| compound | measured | functional | volume [Å³ per atom] |
|---|---|---|---|
| hexagonal germanium dioxide | volume = 13.54 Å³/atom (298 K, diffraction) | SevenNet-l3i5 (machine-learned potential) | 14.4 |